Computed values

[HSE06@PBE] 4H-CSi, (0001)-plane biaxial strain: -1.5%: calculated minimum vertical band gap = 4.359 eV; vs experiment: unstrained CSi (cubic, F-43m): smallest direct gap 6.0 eV (300 K)
[PBEsol] monoclinic Cd5HgS3Se3 (Cm), +3% (001) biaxial strain, out-of-plane dimension fixed: calculated minimum vertical band gap = 0.335 eV
[HSE06@PBE] trigonal Cd3S4Se2Zn3 (P3m1), (0001)-plane biaxial strain: -1%: calculated minimum vertical band gap = 1.485 eV
[HSE06] rhombohedral HfLi2MoO6 (R3), (0001)-plane biaxial strain: -1.6%: calculated minimum vertical band gap = 4.523 eV
[GW (G0W0 from LDA)] orthorhombic O4TaY (Cmmm): calculated minimum vertical band gap = 4.408 eV; vs experiment: O4TaY (C2/c): band gap 5.0 eV (transmittance)
[PBE0@PBE] orthorhombic GeO4Sn (Cmmm): calculated minimum vertical band gap = 3.507 eV
[PBEsol] trigonal GaInN2 (P3m1), -3% uniaxial strain parallel to [11-20]: calculated minimum vertical band gap = 0.185 eV; vs experiment: In0.5Ga0.5N (alloy, wurtzite, P63mc): band gap 1.75 eV (film, 295 K, optical absorption)
[PBE0@PBE] trigonal Al4AsGa4P7 (P3m1), +1% [0001] uniaxial strain, lateral dimensions fixed: calculated minimum vertical band gap = 2.768 eV
[HSE06@PBE] 1T-Se2Sn (P-3m1), (0001)-plane biaxial strain: -2%: calculated minimum vertical band gap = 1.761 eV; vs experiment: unstrained Se2Sn (CdI2 type, P-3m1): smallest direct gap 1.97 eV (single crystal, 77 K, allowed direct transitions, optical absorption edge)
[HSE06@PBE] orthorhombic AlGaIn6S8 (Amm2), (010)-plane biaxial strain: +2.4%: calculated minimum vertical band gap = 1.447 eV
[RPBE] RbLiPb2Cl6 (P4/mmm): calculated minimum vertical band gap = 2.517 eV
[rev-vdW-DF2] hexagonal MoTe4W (P-6m2), +1.6% (0001) biaxial strain, out-of-plane dimension fixed: calculated minimum vertical band gap = 0.780 eV